Computed values

| compound | space group | case | method | remark | result | expt. |
|---|---|---|---|---|---|---|
| C7H5ClO2 | P21, monoclinic | - | r²SCAN+rVV10 | - | calculated Eg 2.4 eV | - |
| Al4In2P5Sb | P3m1, trigonal | - | N12-SX | - | calculated minimum vertical band gap 1.511 eV | - |
| C3H7NO2Se | P212121 | - | HSE12s | - | calculated Eg 5.6 eV | - |
| BiRu2O6 | P-31m, trigonal | +2% biaxial strain parallel to (0001) | OFR2 | doubtful: the average over energy may be far from the value at the Fermi level itself, and can even change the other way | N(E) within ~0.2 eV of EF 0.764 states/eV per atom | - |
| VTaHf5C3 | P3m1, trigonal | at 1.5 GPa | WC | - | N(E) within ~0.2 eV of EF 0.637 states/eV per atom; DOS spin polarization near EF 4.14 %; largest on-site spin moment 1.028 Bohr magnetons | - |
| Sr6ZnAl | Cmmm | - | PBEsol | - | volume 40 Å3/atom | - |
| PbBa4O5 | I4, tetragonal | - | SevenNet-0 (machine-learned potential) | - | volume 22 Å3/atom | - |
| AlAu5 | P4/mmm, tetragonal | - | r²SCAN+D3(BJ) | - | N(E) within ~0.2 eV of EF 0.272 states/eV per atom | - |
| Zn3MgHg2S6 | Pm, monoclinic | - | PET-OMat-S (machine-learned potential) | - | enthalpy of formation -0.7 eV/atom | - |
| NbLiCl6 | R-3, rhombohedral | - | LDA | - | harmonic mean of the directional hole effective masses 1.346 m0 | - |
| LaGaO3 | Pm-3m | - | PBEsol | - | calculated minimum vertical band gap 3.562 eV | LaGaO3 (Pnma): band gap 4.4 eV |
| MgPd2Y3 | P4/mmm, tetragonal | - | SG4 | - | N(E) within ~0.2 eV of EF 0.691 states/eV per atom | - |
| Ni2CrMn5Mo4 | C2/m, monoclinic | - | HSE06 | - | N(E) within ~0.4 eV of EF 0.636 states/eV per atom; Voigt–Reuss–Hill shear modulus 119.9 GPa; Young's modulus (Voigt–Reuss–Hill average) 317.6 GPa; ν (Hill average) 0.325; aggregate compressional wave velocity VP 6.943 km/s; transverse acoustic velocity vT in polycrystalline form 3.537 km/s | - |
| Co6CuAg | Pmm2 | - | LDA | - | N(E) within ~0.2 eV of EF 1.152 states/eV per atom; DOS spin polarization near EF -71.91 %; largest on-site spin moment 1.686 Bohr magnetons | - |
| SbAl4PAs4 | Imm2, orthorhombic | at 2 GPa | r²SCAN | - | lattice parameter along the a axis 3.980 angstrom; lattice parameter b 3.986 angstrom; c lattice constant 29.76 angstrom; D_calc 3.941 g/cc; avg. NN distance rNN 2.450 angstrom; distance from antimony to the closest atom in its first coordination shell 2.768 angstrom | - |
| In2La2ZnMg | C2/m, monoclinic | - | SCAN+rVV10 | - | N(E) within ~0.4 eV of EF 0.841 states/eV per atom | - |
| InAl3P4S12Se4 | P1, triclinic | using the Al3GaP4S12Se4 cell parameters | r²SCAN | - | harmonic mean of the directional hole effective masses 0.925 m0; median energy of optical transitions 6.309 eV | - |
| SnIrMnTi | F-43m, cubic | - | MACE-MPA-0 (machine-learned potential) | - | Voigt–Reuss–Hill shear modulus 44.84 GPa; Young's modulus (Voigt–Reuss–Hill average) 121.7 GPa; elastic tensor component C11 156.3 GPa; elastic tensor component C12 134.3 GPa; elastic tensor component C44 102.6 GPa; ν (Hill average) 0.357 | - |
| Cu7SrO12 | Im-3, cubic | - | AM05 | doubtful: it includes the strain energy of another functional's geometry | enthalpy of formation -0.7 eV/atom | - |
| Mo2W2Se3Te5 | P3m1, trigonal | - | MACE-MPA-0 (machine-learned potential) | doubtful: it includes the strain energy of another functional's geometry | enthalpy of formation -0.3 eV/atom | - |
| Ga3Al4P6As | R3m | +2.4% biaxial strain in the (0001) plane | evGW0@PBEsol | - | calculated minimum vertical band gap 2.202 eV | - |
| La4Ir3Zn | Pmm2 | +4.5% uniaxial strain along [100] | PET-MAD-S 1.6 (machine-learned potential) | - | strain energy per atom 6.742 meV per atom; σ (uniaxial, tension positive) 1.781 GPa | - |
| Ga4NPAs2 | I-42m, tetragonal | - | PET-OMAD-S (machine-learned potential) | - | relative energy vs. P-4m2 ordering -5.979 meV per atom | - |
| Bi4PbSrO8 | Cm, monoclinic | - | RS-DDH | - | calculated Eg 3.3 eV | - |